Computed values

Measurements on MnFe4Si3 (alloy, P63/mcm) find a saturation moment per atom of 0.9523 μB (20 K, vibrating-sample magnetometry). With DFT (r2SCAN), we obtain for MnFe4Si3 (Amm2, no. 38) (remark: the magnetic order is undecided) a net magnetization of 1.31 μ_B/atom. With rev-vdW-DF2, we obtain for Li5PSe4Cl2 (Amm2) a net magnetization of 0.00 μ_B/atom. Calculations on AuInTe2 (I-42d, no. 122) with DFT (r2SCAN) yield a net magnetization of 0.00 μ_B/atom. Calculations on Tb7Cu3Te12 (P1, no. 1) with DFT (r2SCAN) (remark: 4f moments left out) yield a net magnetization of 0.00 μ_B/atom. Calculations on Fe2CoAl2B2 (Cmmm, no. 65) with DFT (r2SCAN) (remark: the magnetic order is undecided) yield a net magnetization of 0.00 μ_B/atom. Calculations on Ba2MgCoV2F14 (C2/c, no. 15) with r2SCAN+U (remark: the magnetic order is undecided) yield a net magnetization of 0.00 μ_B/atom. Calculations on Zr3SiO8 (I-42m, no. 121) with DFT (r2SCAN) yield a net magnetization of 0.00 μ_B/atom. With HSEsol, we obtain for MgCdSn2P4 (I-4, no. 82) a net magnetization of 0.00 μ_B/atom. When Fe0.4Ni0.6 (alloy, Fm-3m) is measured, the saturation moment per atom is 1.45 μB. With DFT (r2SCAN), we obtain for Fe2Ni3 (I4/mmm) a net magnetization of 1.55 μ_B/atom. Calculations on GdAgTe2 (P-42_1m, no. 113) with DFT (r2SCAN) yield a net magnetization of 0.00 μ_B/atom. With hybrid DFT (HSE06), we obtain for Ca14HgZnO16 (P4/mmm, no. 123) a net magnetization of 0.00 μ_B/atom. With DFT (r2SCAN), we obtain for SrAu4Zn6 (P-6m2) a net magnetization of 0.00 μ_B/atom. Calculations on orthorhombic RbClO4 with r2SCAN+rVV10 yield a net magnetization of 0.00 μ_B/atom. Calculations on NiInCr4Se8 (F-43m) with DFT (r2SCAN) yield a net magnetization of 0.00 μ_B/atom. Calculations on Ba5Mo2N7 (P-1, no. 2) with DFT (r2SCAN) yield a net magnetization of 0.00 μ_B/atom. Calculations on Ca4Nb6O19 (I23, no. 197) with r2SCAN+rVV10 yield a net magnetization of 0.00 μ_B/atom. With hybrid DFT (HSE06), we obtain for Cd2Si2As3P (C2, no. 5) a net magnetization of 0.00 μ_B/atom. With r2SCAN+U, we obtain for Mn2Sn3O8 (C2/m, no. 12) a net magnetization of 0.00 μ_B/atom. Calculations on Ca2Cu3Si5 (P-4m2, no. 115) with DFT (r2SCAN) yield a net magnetization of 0.00 μ_B/atom. With hybrid DFT (HSE06), we obtain for AgMg2GaTe4 (I-4, no. 82) a net magnetization of 0.00 μ_B/atom. With DFT (r2SCAN), we obtain for Gd2RhIr (Fm-3m, no. 225) a net magnetization of 3.46 μ_B/atom. With DFT (r2SCAN), we obtain for Ti3Pd4 (I4/mmm) a net magnetization of 0.00 μ_B/atom. Calculations on BaPdSi3 (I4mm, no. 107) with DFT (PBEsol) yield a net magnetization of 0.00 μ_B/atom. Calculations on TaSbO4 (I4_1/amd, no. 141) with r2SCAN+rVV10 yield a net magnetization of 0.00 μ_B/atom. Calculations on Cu2InAlTeS3 (P1) with DFT (r2SCAN) yield a net magnetization of 0.00 μ_B/atom. With DFT (r2SCAN), we obtain for Ba4InTaO8 (Cmmm) a net magnetization of 0.00 μ_B/atom. With DFT (r2SCAN), we obtain for Li5CuAl2 (Pbam) a net magnetization of 0.00 μ_B/atom. With DFT (r2SCAN), we obtain for K2Na3SiP3 (Pnma, no. 62) a net magnetization of 0.00 μ_B/atom. With r2SCAN+rVV10, we obtain for Y4TeS2 (R-3m, no. 166) a net magnetization of 0.00 μ_B/atom. With DFT (r2SCAN), we obtain for Cr4Ga2CN (P-3m1, no. 164) a net magnetization of 0.00 μ_B/atom. Calculations on Ca2AuIn (P4/mmm, no. 123) with DFT (r2SCAN) yield a net magnetization of 0.00 μ_B/atom. With hybrid DFT (HSE06), we obtain for InGaN2 (P3m1, no. 156) a net magnetization of 0.00 μ_B/atom.